First-principles data

Compound & Symmetry & System & Functional & Result & measured \\
\hline
zirconium selenide (ZrSe$_{2}$) & - & nanosheet & DFT (PBEsol) & directionally averaged hole effective mass (harmonic mean) 0.161 m₀ & - \\
hexagonal sodium tin antimonide (NaSnSb) & P6$_{3}$mc & - & PET-MAD-S 1.6 (machine-learned potential) & modulus of rigidity (Hill average) 14.79 GPa; Hill Young's modulus E$_{H}$ 37.62 GPa; elastic stiffness constant C$_{11}$ 57.71 GPa; elastic stiffness constant C$_{12}$ 17.60 GPa; elastic stiffness constant C$_{13}$ 19.76 GPa; elastic stiffness constant C$_{33}$ 29.56 GPa & - \\
rhombohedral InGaPAs & R3m & - & PET-OMat-S (machine-learned potential) & enthalpy of formation -0.29 eV per atom & - \\
In2GaP3 & P3m1 & on the lattice of In2GaAs3 & PET-OMAD-S (machine-learned potential) & modulus of rigidity (Hill average) 31.36 GPa; Hill Young's modulus E$_{H}$ 74.27 GPa; elastic stiffness constant C$_{11}$ 84.74 GPa; elastic stiffness constant C$_{12}$ 18.92 GPa; elastic stiffness constant C$_{13}$ 12.78 GPa; elastic stiffness constant C$_{33}$ 94.16 GPa & - \\
cubic perovskite PbZrO$_{3}$ & - & - & DFT (PBEsol) & volume per atom 14.2 A^3/atom & PbZrO3 (Pbam): volume = 14.27 Å³/atom (100 K, diffraction) \\
VNbC2 & P-6m2 & - & LAK & electronic DOS in a window of about ±0.2 eV centered on the Fermi energy 0.271 states/eV per atom & - \\
Sn3Ge2SiN8 & C2/m & +2% uniaxial strain along [001] & DFT (PBEsol) & ΔE vs. the undeformed cell 4.461 meV atom⁻¹; applied uniaxial stress (σ > 0 for tension) 6.373 GPa & - \\
trigonal CdSiNSb & P3m1 & at 1.5 GPa & DFT (PBE) & volume per atom 21.3 A^3/atom & - \\
CdCr$_{2}$Se$_{4}$ spinel & - & +1% uniaxial strain along [111] & CHGNet 0.3.0 (machine-learned potential) & ΔE vs. the undeformed cell 0.293 meV atom⁻¹; applied uniaxial stress (σ > 0 for tension) 0.423 GPa & - \\
tetragonal Ge$_{2}$ZrTiO$_{6}$ & I4mm & - & DFT (PBE) & electron effective mass 0.46 m₀ & - \\
TiWCo2 & P4/mmm & - & WC & electronic DOS in a window of about ±0.2 eV centered on the Fermi energy 0.988 states/eV per atom; mean magnitude of the group velocity on the Fermi surface 2.996 10⁵ m/s & - \\
trigonal indium gallium arsenide (In$_{2}$GaAs$_{3}$) & P3m1 & on the lattice of In2GaSb3 & MACE-MPA-0 (machine-learned potential) & K$_{0}$ 21 GPa & - \\
monoclinic GaAlPSb & Pm & on the lattice of GaAlAsSb & DFT (PBE) & mean distance to the closest neighbouring atom 2.516 Å; mean bond length between the P site and its 4 nearest neighbours 2.475 Å & - \\
rhombohedral manganese cobalt nickel antimonide (Mn$_{2}$CoNiSb$_{2}$) & R3m & at 3 GPa & DFT (PBEsol) & lattice constant a 4.045 Å; lattice parameter c 19.88 Å; mass density 8.327 g/cc; mean distance to the closest neighbouring atom 2.469 Å; d$_{min}$(Sb–first shell) 2.464 Å; maximum distance from Sb to its first-shell neighbors 2.500 Å & - \\
rhombohedral cobalt zinc telluride (CoZnTe$_{2}$) & R3m & -3% uniaxial strain along [1-100] & DFT (PBEsol) & lattice constant a 4.060 Å; lattice parameter c 20.39 Å; mass density 6.356 g/cc; mean distance to the closest neighbouring atom 2.491 Å; d$_{min}$(Te–first shell) 2.458 Å; maximum distance from Te to its first-shell neighbors 2.625 Å & - \\
Ga4P2SbAs & Cm & - & DFT (PBEsol) & d$_{min}$(P–first shell) 2.342 Å; maximum distance from P to its first-shell neighbors 2.429 Å & - \\